Simulation summary

vdW-DF run on dreyerite (BiVO₄), (110) facet, 10.5 Å thin film finished: conduction band minimum below the vacuum level = 5.1 eV
r2SCAN+rVV10 run on (001)-oriented B20 MnSi surface in P2₁3, #198, 8.9 Å thin film finished: density of states within about 0.2 eV of the Fermi energy = 0.564 states/eV per atom, spin polarization P close to the Fermi level = 9.19 %, largest on-site spin moment = 3.210 μB
DFT-r2SCAN run on Ca₄Cl₅F₃ in P4̄3m, #215 (remark: doubtful: it includes the strain energy of another functional's geometry) finished: mixing enthalpy with respect to Fm3̄m CaF₂ and Fm3̄m CaCl₂ = 190.5 meV atom⁻¹
DFT-PBEsol run on (112̄0)-oriented CrPtTe₂ surface in P3̄m1, #164, 4.2 Å thin film finished: computed E_gap = 0.0 eV
rigid-ion Morse (force field) run on SrZrO₃ in Imma, #74 finished: V/N = 14 Å³/atom; vs lab value: SrZrO3 (Pnma): volume = 13.79 Å³/atom (diffraction)
revPBE run on K2S3 in Cmc21, (100) surface, 14.3 Å film finished: conduction band minimum below the vacuum level = 3.2 eV
HSEsol run on (110)-oriented orthorhombic SnS surface in Pnma, #62, 5.7 Å thin film finished: VBM depth below vacuum = 5.8 eV; vs lab value: SnS (Pnma): ionisation energy = 4.71 eV (single crystal, 300 K, XPS)
DFT (LDA) run on Al₄As₃P in P6₃mc, #186 (remark: doubtful: it includes the strain energy of another functional's geometry) finished: mixing enthalpy with respect to P63mc AlAs and P63mc AlP = 2.620 meV atom⁻¹
HSE06@PBE run on (001)-oriented GaAlS₃ surface in C2/m, #12, 6.9 Å thin film finished: computed min. direct gap = 3.106 eV
SCAN run on BaCl₂, thin (110)-oriented layer, thickness ≈ 10 Å, Pb substituted for the outermost Ba finished: computed min. direct gap = 4.089 eV
DFT-PBEsol run on Mg₂Zn₃O₅ in Imm2, #44, neutral Mg-on-Zn antisite (Mg_Zn) (site 2 of 2), calculated in a cell of 30 atoms finished: mean radial displacement of the defect's first coordination shell (positive outward) = -0.009 Å, maximum change in position of a host atom = 0.013 Å
DFT-PBEsol run on BiPTa2O4Se4 in Cm finished: density ρ = 6.673 g/cc, mean NN distance = 2.117 Å, a-axis length = 11.45 Å, b = 6.841 Å, c = 7.176 Å, cell angle beta (conventional cell) = 119.7 deg
PET-OMAD-S+D3(BJ) (machine-learned potential) run on AgCuS in Cmcm, (010) surface, 3.4 Å film finished: E_surf = 0.7 J/m²
DFT-PBE run on LaYNi₂C₄ in Pmm2, #25, neutral La-on-Y antisite (La_Y), calculated in a cell of 32 atoms finished: density of states within about 0.4 eV of the Fermi energy = 0.373 states/eV per atom
rSCAN run on boron carbide (B₁₃C₂), neutral B-site vacancy (V_B) (next to 2 C), 30-atom simulation cell, C-rich chemical potentials (remark: doubtful: it includes the strain energy of another functional's geometry) finished: E_form = 0.8 eV
vdW-DF-C09 run on W5Mo2 in C2/m, (110) surface, 12.9 Å film (remark: doubtful: it includes the strain energy of another functional's geometry) finished: E_surf = 4.0 J/m²
DFT-HSE06 run on α-GeS finished: computed E_gap = 1.7 eV; vs lab value: band gap = 1.65 eV
DFT-PBEsol run on Ag₄LiZn₃ in Im3̄m, #229 finished: density of states within about 0.4 eV of the Fermi energy = 0.286 states/eV per atom
DFT-PBEsol run on K₃TeF in R3̄m, #166 finished: V/N = 28 Å³/atom
PET-OMAD-S (machine-learned potential) run on (001)-oriented AuIn₂Sn₂ surface in C2/m, #12, 19.1 Å thin film finished: E_surf = 0.4 J/m²
DFT-PBEsol run on Ga₂NAs in P3m1, #156 finished: V/N = 17 Å³/atom
DFT-PBEsol run on Zr₈N₈Cl₆IBr, freestanding sheet (remark: doubtful) finished: VBM depth below vacuum = 6.5 eV
HSE06@PBE run on BiSbI₆ in R3, #146 finished: computed min. direct gap = 2.710 eV
DFT (LDA) run on NbMoS₃Se in P3m1, #156, Bi dopant on a Se site (Bi_Se), 1/4 substitution finished: density of states within about 0.4 eV of the Fermi energy = 0.289 states/eV per atom